tetragonal CsRbBr2F2 in I4mm, tetragonal by HSEsol+SOC → calculated band gap 3.6 eV
trigonal intermetallic Pt8Ag (0001) surface in P-31m, trigonal, 6.8 Å thick film by r2SCAN+SOC → calculated band gap 0.0 eV
intermetallic Fe2Pd8Au, (001)-oriented film, approximately 12 Å thick, indexed in the unit cell of the ordered structure by HSE06 → calculated band gap 0.0 eV
trigonal KRuTeO6 (11-20) surface in P312, trigonal, 10.4 Å thick film by HSE06 (remark: not the ground state) → calculated band gap 1.3 eV
trigonal intermetallic Fe3Co2Pt in P-3m1, trigonal by PBEsol+DMFT → calculated band gap 0.0 eV
Ca6AuSb2, (10-10) film, about 14 Å thick (on the ordered crystal's own axes), with Ba for the outermost Ca by PBEsol → calculated band gap 0.0 eV
orthorhombic cadmium telluride (CdTe) in Pnma, orthorhombic, (0 0 1) facet, 7.7 Å thick film by PBEsol (remark: doubtful: the cells may differ in a second way, such as a distortion that only some of them made, so their differences needn't come from the stated change) → calculated band gap 1.5 eV [measured: bulk CdTe (F-43m): band gap 1.5 eV (bulk)]
PbFCl-type NdSF by HSE06 → calculated band gap 2.1 eV [measured: optical gap 2.6 eV (tetragonal, PbFCl type, diffuse reflectance)]
tetragonal intermetallic WCr4 in I4/m, tetragonal by HSE06 → calculated band gap 0.0 eV
Zn2SiO4 in I-42m, (100) surface, 4.7 Å film by HSE06 → calculated band gap 4.4 eV [measured: bulk Zn2SiO4 (willemite, R-3): band gap 5.4 eV]
TiNb2Cu in P4mm by HSE06 → calculated band gap 0.0 eV
tantalum niobium phosphide (Ta2NbP3), (10-10)-oriented film, ~10 Å slab cut parallel to {11-20} of the hexagonal parent structure, with W occupying the outermost Ta sites by HSE06 → calculated band gap 0.0 eV
GaAlO3 in R3c by HSE06 → calculated band gap 5.9 eV [measured: GaAlO3 (alloy, R-3c): band gap 6.45 eV (film, XPS energy-loss onset)]
Ba2YO3F in P4/nmm, (100) surface, 6.5 Å film by HSE12s → calculated band gap 3.5 eV
cubic intermetallic NiPdCuSn in F-43m, cubic by SCAN+rVV10 → calculated band gap 0.0 eV
rhombohedral strontium nickel silicide (SrNiSi2) in R3m, rhombohedral, (11-20) facet, 7.8 Å thick film by mBEEF → calculated band gap 0.0 eV